DFT results

At the r²SCAN level, NaGdHgF6 (space group P3) (remark: the magnetic order is undecided) shows a max. atomic moment of 6.88 Bohr magnetons, a μ_0M of 0.72 T and an energy advantage of parallel spin alignment over the best alternative arrangement of 0.0 meV per magnetic atom.

According to r²SCAN, Eu2HfO4 (space group Cmce) has a volumetric mass density of 8.68 g/cm3, an energy relative to competing phases of 34 meV/atom and an energy of cohesion of 6.57 eV per atom.

At the r²SCAN+U level, FeO (iron(II) oxide) (space group P2₁/c) shows a heat of formation of -1.43 eV per atom. As measured, FeO (Fm-3m) has a formation enthalpy of -272 kJ/mol (powder, tabulated thermochemical value).

At the PBEsol, harmonic level, Tl₂PdSnSe₄ (space group I4/mcm) (element: Tl) shows a 1D u_rms (Tl, 298 K, PBEsol) of 0.204 Å.

At the r²SCAN+U level, CeYb₄O₅ (space group I4/m) shows a mean atomic volume of 14.1 Å³/atom.

At the QSGW level, beta-boron trioxide shows a smallest direct gap from quasiparticle self-consistent GW of 13.75 eV.

According to PBEsol, LiFeSi₂O₆ (space group P2₁) (compare: structure) has a PBEsol equilibrium volume of 26.21 Å³/atom, an energy of formation ΔE_f (GGA-PBEsol) of -2.276 eV per atom and a PBEsol max. site moment of 3.52 Bohr magnetons. As measured, LiFeSi2O6 (C2/c) has a volume of 10.42 Å³/atom (diffraction).

At the r²SCAN+rVV10 level, Na₂Be(CO₃)₂ (space group C2/c) shows a mean atomic volume of 10.8 Å³/atom.

According to r²SCAN+rVV10, MnBe₂C₂ (space group P3̄m1) has a mean atomic volume of 7.5 Å³/atom.

At the HSE06 level, AgAuSe (space group Fddd) shows a calculated energy gap of 0.26 eV.

According to r²SCAN+D4, HgIBr (mercury(II) bromide iodide) (space group Cm) has a mean atomic volume of 37.4 Å³/atom.

According to PBE, HgMnCrF₆ (space group P4₂/mmc) has a magnetic moment per atom of 0.86 Bohr magnetons per atom.

According to r²SCAN+rVV10, MgScTa2N5 (space group Cm) has a volumetric mass density of 7.90 g/cm3, an energy relative to competing phases of 45 meV/atom and an energy of cohesion of 6.67 eV per atom.

At the a learned potential (on structures that it relaxed and DFT didn't) level, NaZnPO₄ (sodium zinc phosphate) (space group P2₁/c) (ion: Na, by: vacancy, directions: 1) shows an activation energy for Na vacancy hopping (machine-learned force field) of 0.57 eV.

According to r²SCAN, NaCu₃TiS₄ (space group P4̄3m) has a volumetric mass density of 3.66 g/cm3, an energy relative to competing phases of -14 meV/atom and an energy of cohesion of 4.19 eV per atom.

At the r²SCAN level, K₆Na₃Rh₂O₉ (space group P1̄) shows a mean atomic volume of 16.7 Å³/atom.